Calculated properties

Formula; Space group; Case; Theory; Remark; Result; measured
Ga2BP3; P3m1, no. 156; +1.2% [0001] uniaxial strain; HSE06 hybrid DFT; -; calculated minimum direct band gap 1.761 eV; -
lithium hexafluorotitanate (Li2TiF6); P-31m, no. 162; -; DFT (PBEsol); doubtful; conduction-band effective mass 9.06 m₀; -
CsCl-type CoHf; -; -; WC; -; "average DOS within approximately ±0.4 eV of the Fermi level 0.905 states/eV per atom; spin polarisation in the vicinity of the Fermi level -0.61 %; largest on-site spin moment 0.961 μB"; -
MgCd2Nd intermetallic; Fm-3m, no. 225; -; r2SCAN meta-GGA; -; cell volume per atom 25.0 Å³ per atom; -
CaBi2S2O2; Cm, no. 8; -; DFT (PBEsol); -; enthalpy of formation -1.23 eV atom⁻¹; -
Ba3Ti2S6; I4/mmm; -1% biaxial strain in the (001) plane; HSE06 hybrid DFT; doubtful; mean biaxial stress (tension positive) -1.573 GPa; -
rock salt magnesium selenide; Fm-3m, no. 225; (110) plane strained biaxially by +3%; PET-OMAD-S+D3(BJ) (machine-learned potential); -; cell volume per atom 20.2 Å³ per atom; -
reidite (zirconium orthosilicate); I4_1/a, no. 88; at 5 GPa; HSE06+BSE; -; "binding energy Eb of the lowest-energy direct exciton 0.782 eV; lowest optically allowed excitonic transition energy 5.328 eV; BSE refractive index at 589 nm 2.115"; ZrSiO4 (zircon, I41/amd) at ambient pressure: refractive index = 1.923 (at 589 nm, approximate)
Sr2Y2O5; C2/m; -; r2SCAN meta-GGA; -; calculated minimum direct band gap 3.909 eV; -
FeIr7 intermetallic; Fm-3m, no. 225; -; HSE06 hybrid DFT; "not the ground state; without LO-TO splitting"; top zone-centre optical mode 216 cm⁻¹; -
ScPd5Al4; P4/mmm; -; HSE06 hybrid DFT; -; calculated Eg 0.00 eV; -
NbNiPd intermetallic; I4mm, no. 107; -; HSE06 hybrid DFT; doubtful: differences from other cells or methods may come from unequal k-meshes, smearings or other settings; wavenumber of the lowest-lying optical phonon at the Brillouin zone centre (negative if imaginary) 155.4 cm⁻¹; -
FeCu5Pt2 intermetallic; I4/mmm, no. 139; -; r2SCAN meta-GGA; "not the ground state; doubtful: the cell and its end members may not have kept one structure"; ΔE_mix vs. Pm-3m Fe3Pt and Pm-3m Cu3Pt 24.51 meV per atom; -
In5N4Sb; I-4; -; PBEsol+D3(BJ); -; enthalpy of formation -0.02 eV atom⁻¹; -
C4F12P2; P-1, no. 2; -; PET-MAD-S 1.6+D3(BJ) (machine-learned potential); -; "GH 5.60 GPa; VRH-averaged elastic modulus E 14.25 GPa; Poisson's ratio νH in the Hill approximation 0.272"; -
wolframite-type gallium tantalate; -; (001) plane strained biaxially by +2.4%; HSE06 hybrid DFT; -; "longest center-to-vertex distance in the Ta coordination polyhedron 2.152 Å; ε⊥ (normal to the (001) plane) -1.885 %"; -
EuSb2O4I; P4/mmm, no. 123; -; r2SCAN meta-GGA; -; net magnetic moment μ 0.76 μ_B/atom; -
CuAl2-type Ta2Ni; -; (100) plane strained biaxially by +1%; SevenNet-l3i5 (machine-learned potential); -; cell volume per atom 15.8 Å³ per atom; unstrained Ta2Ni (I4/mcm): volume = 15.69 Å³/atom (diffraction)
barium calcium telluride (BaCaTe2); R3m, no. 160; -; DFT (PBEsol); -; cell volume per atom 36.3 Å³ per atom; -
HfMo2CN2; I4mm, no. 107; -; r2SCAN meta-GGA; -; enthalpy of formation -0.69 eV atom⁻¹; -
wurtz-stannite copper zinc silicon sulfide; -; +1.5% biaxial strain parallel to (001), zero out-of-plane strain; DD-RSH-CAM; -; calculated minimum direct band gap 3.182 eV; unstrained Cu2ZnSiS4 (wurtz-stannite, Pmn21): smallest direct gap = 3.32 eV (300 K)
wurtzite cadmium telluride; -; (11-20) plane strained biaxially by +3%; DFT (PBEsol); -; wavenumber of the lowest-lying optical phonon at the Brillouin zone centre (negative if imaginary) 30.16 cm⁻¹; -
Rb2TeBr4I2; C2/m; on the lattice of K2TeBr4I2; r2SCAN meta-GGA; -; "wavenumber of the lowest-lying optical phonon at the Brillouin zone centre (negative if imaginary) 23.94 cm⁻¹; mean high-frequency relative permittivity 4.234; mean long-wavelength refractive index 2.058"; -
beryllium zinc sulfide (BeZn2S3); Imm2, no. 44; at 6 GPa; TM; -; cell volume per atom 16.4 Å³ per atom; -